Formula & Symmetry & System & Theory & Remark & Result & experiment \\
\hline
GaAlBAs$_3$ & No. 8 & (010) surface, slab thickness = 5.6 Å & r2SCAN & - & surface energy σ 0.84 J m⁻² & - \\
Ca3SbBr3 & Pm-3m & - & r2SCAN & - & cell length a 6.110 Å; density 3.507 g/cm³; mean NN distance 3.055 Å; mean interatomic distance between calcium and its 6 nearest neighbouring atoms 3.055 Å & - \\
Ti$_4$SnPN$_2$ & No. 187 & (11$\bar{2}$0) surface, slab thickness = 6.2 Å & r2SCAN & - & density of states N(E) averaged over approximately E$_F$ ± 0.2 eV 0.508 states/eV per atom & - \\
Ir$_2$AuZn$_3$ & No. 123 & (110) surface, slab thickness = 8.7 Å & WC & - & density of states N(E) averaged over approximately E$_F$ ± 0.2 eV 0.532 states/eV per atom & - \\
NiSiO$_3$ & No. 15 & - & r2SCAN+rVV10 & - & enthalpy of formation -2.29 eV per atom & - \\
CdAt$_2$ & No. 166 & freestanding sheet, 2-layer slab & LDA & - & m$_e$* 0.14 m0 & - \\
La$_2$Co$_3$NiSi$_4$ & No. 115 & - & HSE03 & - & density of states N(E) averaged over approximately E$_F$ ± 0.4 eV 0.436 states/eV per atom; electron spin polarization in an energy window around E$_F$ 9.01 %; maximum site-projected spin moment 1.620 Bohr magnetons & - \\
Cr$_3$C$_2$ & No. 63 & Mn$_{Cr}$ (site 1 of 2), 1/18 substitution & PBEsol & - & density of states N(E) averaged over approximately E$_F$ ± 0.4 eV 0.768 states/eV per atom & - \\
Zr$_2$TiGa$_2$ & No. 127 & - & r2SCAN+SOC & - & density of states N(E) averaged over approximately E$_F$ ± 0.2 eV 0.450 states/eV per atom; maximum site-projected spin moment 1.131 Bohr magnetons; maximum absolute site-resolved orbital moment m$_{orb}$ 0.028 Bohr magnetons & - \\
ordered LaNiSb$_{0.5}$P$_{0.5}$ & No. 187 & Sb$_{P}^{0}$, periodic cell with 24 atoms & HSE06 & - & density of states N(E) averaged over approximately E$_F$ ± 0.4 eV 0.343 states/eV per atom & - \\
BaLaCuS$_3$ & No. 11 & (010) surface, slab thickness = 6.1 Å & r2SCAN & - & computed bandgap 1.24 eV & - \\
orthorhombic SrNbO$_3$ & - & - & r2SCAN & - & volume per atom 13.1 A^3/atom & volume = 13.07 Å³/atom (diffraction) \\
TaTi$_2$Ni$_3$Al$_{18}$ & No. 5 & - & BLYP & - & density of states N(E) averaged over approximately E$_F$ ± 0.4 eV 0.389 states/eV per atom & - \\
ordered LaCd$_{0.5}$Zn$_{0.5}$AsO & No. 115 & v$_{La}^{0}$, 32-atom supercell, elemental reference states & r2SCAN+D3(BJ)-ATM & doubtful: it includes the strain energy of another functional's geometry & defect formation energy 8.97 eV & - \\
TiS$_3$ & No. 63 & freestanding sheet, 3-layer slab & HSE06+D3 & - & computed minimum direct energy gap 1.024 eV; directional harmonic mean hole mass ⟨1/m$_h$*⟩⁻¹ 0.441 m0 & bulk TiS3 (P21/m): band gap = 1.3 eV \\
AuNiSb & F-43m & neutral Au vacancy, 24-atom cell & r2SCAN+SOC & - & density of states N(E) averaged over approximately E$_F$ ± 0.4 eV 0.568 states/eV per atom & - \\
Cs$_2$Rb$_2$OBr$_2$ & No. 139 & S$_{O}$, 1/5 substitution & DD-PBE0 & - & computed width of the largest electronic gap close to E$_F$ 3.683 eV; computed HOMO-LUMO energy gap ΔE$_{HL}$ 3.683 eV & - \\
Ti$_4$TaAl$_5$ & No. 10 & (110) surface, slab thickness = 7.7 Å & PET-OMat-S (machine-learned potential) & - & surface energy σ 1.97 J m⁻² & - \\
Mg6Ir2Ag & P-3m1 & Cd substituting for Mg (next to 4 Ir and 10 Mg), 1 in 24 & r2SCAN & - & energy of substitution 0.17 eV & - \\
TaNb$_6$Co$_6$ & No. 166 & (10$\bar{1}$1) surface, slab thickness = 8.4 Å & HSE06 & - & density of states N(E) averaged over approximately E$_F$ ± 0.2 eV 0.825 states/eV per atom & - \\
InBi$_2$Se$_4$ & No. 166 & freestanding sheet, 2-layer slab & r2SCAN+D4+SOC & - & density of states N(E) averaged over approximately E$_F$ ± 0.2 eV 0.587 states/eV per atom & - \\
Sr$_2$PtZn & No. 11 & - & PBEsol & - & density of states N(E) averaged over approximately E$_F$ ± 0.2 eV 0.535 states/eV per atom; Voigt–Reuss–Hill shear modulus 18.69 GPa; Hill Young's modulus E$_H$ 48.26 GPa; Poisson's ratio from the Hill-averaged bulk and shear moduli 0.291; polycrystalline longitudinal sound velocity 3.107 km/s; transverse sound velocity v$_t$ of the polycrystalline aggregate 1.687 km/s & - \\
ordered In$_{0.6}$Ga$_{0.4}$N & No. 8 & N$_{i}^{0}$, periodic cell with 30 atoms & r2SCAN+D3(BJ) & doubtful: the moment doesn't fit the electron count, so bands are partly filled on this k-mesh & computed HOMO-LUMO energy gap ΔE$_{HL}$ 0.000 eV & - \\
SrAu2SnS4 & I222 & (100) surface, 16.2 Å film & vdW-DF2 & - & ionization potential (IP) 5.96 eV & - \\